## triclinic MnSi3P5 (No. 1)
DFT (r2SCAN) results
ε(0): 21.8

## A-type Sc2O3
DFT (r2SCAN) results
ε(0): 25.3
experiment: Sc2O3 (Ia-3): static permittivity = 14